PBE+D3 gives a 2D form of Zn2PI (bilayer, one layer rotated by 180°, I directly above I) (remark: doubtful) an ionization potential of 4.40 eV.
EAM (force field) gives Co2Pt3PdNi2 (#25) a volume of 12.8 Å3/atom.
r2SCAN+rVV10 predicts that a 2D form of GeBi2SeTe3 (two monolayers stacked with a 180° twist, selenium above deeper-lying tellurium) (remark: doubtful: it includes the strain energy of another functional's geometry) has a bilayer binding energy of 0.260 J/m2.
GGA-PBEsol gives Pb2GeSi (P-4m2) a volume of 30.4 Å3/atom.
PET-OMat-S+D3(BJ) (machine-learned potential) predicts that a 2D form of CdSc2Se4 (bilayer, 0° twist, Se atop Se) has a bilayer binding energy of 0.194 J/m2.
PBE0 predicts that Cs2Ta2Se3S3 (#156) (1/1 superlattice) has a theoretical Eg of 1.64 eV.
GGA-PBE gives HfZr (#187) (1/1 superlattice) a mass density of 9.769 g cm⁻³, a mean NN distance of 3.163 angstrom, a cell parameter a of 3.215 angstrom, a c-axis length of 5.121 angstrom, a mean interatomic distance between hafnium and its 12 nearest neighbouring atoms of 3.189 angstrom and a mean interatomic distance between zirconium and its 12 nearest neighbouring atoms of 3.189 angstrom.
GGA-PBE gives HfZrTi2Ge4 (#10) (2/2 superlattice) an electronic density of states near the Fermi level (within about 0.4 eV) of 0.524 states/eV per atom.
In experiments on AgAlTe2 (I-42d), the volume is 29.31 Å³/atom (diffraction). DFT-LDA gives AgAlTe2 (P3m1) a volume of 29.7 Å3/atom.
rSCAN gives A15 Nb3Pt (#223) an electronic density of states near the Fermi level (within about 0.4 eV) of 1.059 states/eV per atom.
GGA-PBEsol predicts that Ta2MoWN4 (P-6m2) (1 + 1 superlattice) has a volume of 10.3 Å3/atom.
PET-MAD-S 1.6 (machine-learned potential) predicts that TaNbCN (#143) (2/2 superlattice) has a Hill shear modulus of 158.6 GPa and an isotropic Young's modulus in the Voigt–Reuss–Hill (VRH) scheme of 397.3 GPa.
Measurements on Pd (Fm-3m) find a plasma energy of 5.46 eV (Drude fit by eye to infrared optical constants). DFT-LDA predicts that Pd has an intraband plasma frequency ωp (isotropic average) of 7.620 eV and a direction-averaged ρλ of 3.970 10⁻¹⁶ Ω m².
BLYP gives Ta2CN (P-6m2) (1 + 1 superlattice) a volume of 11.6 Å3/atom.
SCAN gives a 2D form of ScGaS3 (remark: doubtful) an ionization potential of 5.25 eV.
HSE06@PBE gives a 2D form of Sb2SeTe2 (bilayer, parallel stacking, Te over Sb) a theoretical minimum vertical band gap of 0.732 eV.
PBE0+D3(BJ)-ATM gives a 2D form of InGaTe2 (bilayer, 0° twist, Te atop Te) (remark: doubtful) an E_vac − E_CBM of 3.40 eV.
HSE06@PBE gives a 2D form of Tl2O (bilayer, parallel stacking, Tl over O) a theoretical minimum vertical band gap of 1.264 eV.
In the lab, TiAu (Pm-3m) shows a volume of 17.23 Å³/atom (diffraction). EAM (force field) gives TiAu (#164) (4/4 superlattice) a volume of 17.6 Å3/atom.
PET-OMAD-S+D3(BJ) (machine-learned potential) predicts that a 2D form of ScBiSe2Te (two monolayers stacked with a 180° twist, tellurium above deeper-lying selenium) has a bilayer binding energy of 0.728 J/m2.
MS2 predicts that a 2D form of InS (2L, θ = 180°, S-over-hollow registry) has an ionization potential of 6.27 eV.
PET-MAD-S 1.6 (machine-learned potential) predicts that Al2Ga2SbAs3 (#156) (2/2 superlattice) has a ΘD (elastic) of 323.6 K.
PET-OMat-S (machine-learned potential) gives Ir2Ni2GeSi3 (#6) a Hill shear modulus of 79.12 GPa, an isotropic Young's modulus in the Voigt–Reuss–Hill (VRH) scheme of 206.8 GPa and a highest Gamma-point phonon wavenumber of the calculated cell of 410.9 1/cm.
PW91 predicts that Ga3AlP2As2 (#8) (remark: doubtful: it includes the strain energy of another functional's geometry) has a formation energy per atom of -0.42 eV per atom.
rSCAN predicts that a sheet of MoS2 (two layers, turned 180°, S over S) has an ionization potential of 5.92 eV.
HSE gives a 2D form of Bi2Se3 (bilayer, parallel stacking, Se over Bi) a theoretical minimum vertical band gap of 1.095 eV.
GGA-PBE predicts that CdGeN2 (#156) has a theoretical Eg of 0.00 eV.
GGA-PBEsol gives KLaHfTiO6 (#6) (1/1 superlattice) a formation energy per atom of -3.29 eV per atom.
PBE+D3(BJ) gives a sheet of BiAsSe2Te (two layers, parallel, Te over Se) a cell parameter a of 4.016 angstrom, a mean NN distance of 2.832 angstrom, a thickness excluding van der Waals radii of 17.32 angstrom and a distance between the centres of the two layers of 10.47 angstrom.
PBE+D3(BJ) gives a sheet of GaS (two layers, turned 180°, S over S) a theoretical minimum vertical band gap of 2.338 eV.
PET-OMat-S (machine-learned potential) gives AuCu3-type ThSn3 (Pm-3m) a formation energy per atom of -0.46 eV per atom.
GGA-PBE predicts that Ti4P2IBr (P-6m2) (2 + 2 superlattice) has a mass density of 5.319 g cm⁻³, a mean NN distance of 2.572 angstrom, a cell parameter a of 3.443 angstrom, a c-axis length of 28.00 angstrom, a mean interatomic distance between bromine and its 6 nearest neighbouring atoms of 2.765 angstrom and a mean interatomic distance between iodine and its 6 nearest neighbouring atoms of 2.869 angstrom.